Simulation summary

## triclinic AuAl3O6 (space group P-1), at 4 GPa
SCAN0 results
calculated bandgap: 4.67 eV

## tetragonal ZnSeO4 (space group I4_1/a)
HSE06+D3(BJ) results
calculated bandgap: 4.15 eV

## orthorhombic Sn3SeTe2 (space group Pmmn), keeping the Ge3SeTe2 lattice
HSE06 results
calculated bandgap: 0.00 eV

## defect chalcopyrite Ga2HgS4
PBE0@PBE results
calculated bandgap: 3.29 eV
expt.: band gap 2.84 eV (300 K, same data interpreted as direct gap, unpolarized, optical measurements)

## orthorhombic Y4BSeS2 (space group Cmmm)
HISS results
calculated bandgap: 0.00 eV

## Sr2Bi2O2Se3 (space group C2/m)
HSE06 results
calculated bandgap: 1.75 eV

## Ge3Bi2Se6 (space group R3m), at 0.5 GPa
vdW-DF results
calculated bandgap: 0.00 eV

## orthorhombic VTlF8 (space group Amm2), +1% uniaxial strain parallel to [001]
HSE06 results
calculated bandgap: 3.18 eV

## beta-HgS (space group F-43m)
ωB97X results
calculated bandgap: 4.57 eV
expt.: HgS (F-43m): optical gap 0.54 eV (film, absorption edge from transmission and reflection)

## monoclinic YbLaH2O4 (space group Pm), (100) in-plane biaxial strain of -2.4%
r²SCAN+rVV10 results
remark: 4f levels left out
calculated bandgap: 4.37 eV

## trigonal Al6Te2Se3S (space group P3m1), (0001) in-plane biaxial strain of -1%
LDA results
calculated bandgap: 0.79 eV

## tetragonal Pt2FeTi (space group I4/mmm)
HSE12s results
calculated bandgap: 0.00 eV

## rock-salt HgO (space group Fm-3m), at 8 GPa
AM05 results
calculated bandgap: 0.00 eV
expt.: HgO (Pnma) at ambient pressure: band gap 2.2 eV (at an unstated temperature)

## cubic NbAlPb2O6 (space group Fm-3m), keeping the Ba2AlNbO6 lattice
HSE06 results
calculated bandgap: 3.75 eV

## trigonal AlBNAs (space group P3m1)
HSE06 results
calculated bandgap: 0.00 eV

## orthorhombic Sn2NiY (space group Cmcm), keeping the YNiGe2 lattice
revTPSS results
calculated bandgap: 0.00 eV